Computed values

gamma-indium monoselenide (space group R3m, No. 160), 2D form, 1-layer slab
functional: PBE+D3
electron affinity χ: 4.46 eV
experimental value: InSe (layered, R3m): electron affinity = 4.45 eV (few layers)